Simulation summary

| crystal | space group | system | functional | remark | result | experiment |
|---|---|---|---|---|---|---|
| SnSiGe2 | P3m1 | +4.5% uniaxial strain along [1-100] | DFT (r2SCAN) | without LO-TO splitting | highest phonon wavenumber at q = 0 (without LO–TO splitting) 383 cm-1 | - |
| In2BaO4 | I4_1/amd | - | SevenNet-l3i5 (machine-learned potential) | - | volume 17 Å³ per atom | In2BaO4 (P21/c): volume = 14.68 Å³/atom (diffraction) |
| Zn2BeO3 | Imm2 | - | DFT (r2SCAN) | - | formation energy -2.0 eV atom⁻¹ | - |
| ordered Sn0.6Si0.4 | I4_1/amd | - | MACE-MPA-0 (machine-learned potential) | - | second-order elastic constant C44 21.42 GPa; Voigt-Reuss-Hill Poisson ratio ν_VRH 0.356; HV (empirical estimate) 2.631 GPa; polycrystalline longitudinal sound velocity 4.037 km s⁻¹; polycrystalline transverse sound velocity 1.907 km s⁻¹; Debye temperature derived from elastic moduli 209.0 K | - |
| Al3CuZr3Ge2 | P-62m | - | OFR2 | doubtful: the average over energy may be far from the value at the Fermi level itself, and can even change the other way | density of states N(E) averaged over approximately EF ± 0.2 eV 0.306 states/eV per atom | - |
| ZnGePAs | R3m | - | DFT-PBEsol | - | formation energy -0.1 eV atom⁻¹ | - |
| W2Se3Te | Imm2 | - | r²SCAN+rVV10 | doubtful | reciprocal of the direction-averaged inverse hole effective mass 0.604 m0 | - |
| Ba2GaO3Br | P4/nmm | on the lattice of Ba2InO3Br | DD-r²SCANH | - | calculated direct band gap 3.973 eV | - |
| Sn4Sr4AsP3 | Cm | - | DFT (r2SCAN) | - | highest zone-center phonon frequency of the computed cell 373.3 cm-1; ΔE_mix vs. Cmcm SrSnAs and Cmcm SrSnP -1.878 meV per atom | - |
| IrGe | P2_13 | - | MACE-MPA-0 (machine-learned potential) | without LO-TO splitting | highest phonon wavenumber at q = 0 (without LO–TO splitting) 194 cm-1 | - |
| B1 PbS | - | -0.5% strain applied along the [110] axis | optB88-vdW | without LO-TO splitting | highest phonon wavenumber at q = 0 (without LO–TO splitting) 48 cm-1 | unstrained PbS (Fm-3m): highest zone-centre phonon = 65 cm⁻¹ (at 300 K) |
| Al3BN2P2 | P-4m2 | +2.4% biaxial strain in the (001) plane | hybrid DFT (HSE06) | - | lowest ω_opt(Γ) (< 0 if imaginary) 188.3 cm-1 | - |
| CoIrNb | P6_3/mmc | +3.6% [11-20] uniaxial strain, lateral dimensions fixed | LDA (VWN) | - | density of states N(E) averaged over approximately EF ± 0.2 eV 0.834 states/eV per atom | - |
| Pb4Zn2Se3Te3 | Cm | - | AM05 | doubtful: it includes the strain energy of another functional's geometry | formation energy -0.4 eV atom⁻¹ | - |
| Na2HgSiSeTe3 | Cm | - | DFT-PBEsol | - | volume 30 Å³ per atom | - |
| Sn2Zn | C2/m | - | hybrid DFT (HSE06) | doubtful: it includes the strain energy of another functional's geometry | formation energy 0.2 eV atom⁻¹ | - |
| AlGa3P2Sb2 | Cmm2 | +4.5% [001] uniaxial strain, lateral dimensions fixed | hybrid DFT (HSE06) | - | average nearest-neighbor distance 2.506 Å; shortest center-to-vertex distance in the P coordination polyhedron 2.453 Å; longest P–X distance (X = first-shell neighbor) 2.470 Å | - |
| Pb2Zn2SeS3 | Pm | - | DFT (r2SCAN) | - | effective mass of electrons 0.47 m0 | - |
| ordered Ga0.5In0.5As | R-3m | - | LDA+SOC | - | density of states N(E) averaged over approximately EF ± 0.2 eV 0.522 states/eV per atom; average Fermi velocity 7.911 10⁵ m/s | - |
| AgRu2W | Ama2 | - | DFT-PBEsol | - | Debye temperature derived from elastic moduli 402.5 K | - |
| LiNaTeO4 | I-4 | +2.4% [110] uniaxial strain, lateral dimensions fixed | hybrid DFT (HSE06) | - | average nearest-neighbor distance 1.920 Å; shortest center-to-vertex distance in the Te coordination polyhedron 1.812 Å; longest Te–X distance (X = first-shell neighbor) 1.813 Å | - |
| HfGe | Cmcm | - | MACE-MPA-0 (machine-learned potential) | without LO-TO splitting | highest phonon wavenumber at q = 0 (without LO–TO splitting) 208 cm-1 | - |
| NbTaBaO6 | Cm | - | DFT-PBEsol | - | polycrystalline transverse sound velocity 2.647 km s⁻¹; Debye temperature derived from elastic moduli 353.0 K | - |
| YBaSe2F | P4/mmm | -3% biaxial strain parallel to (001), zero out-of-plane strain | DFT (r2SCAN) | - | average nearest-neighbor distance 2.650 Å; shortest center-to-vertex distance in the Y coordination polyhedron 2.178 Å; longest Y–X distance (X = first-shell neighbor) 2.178 Å | - |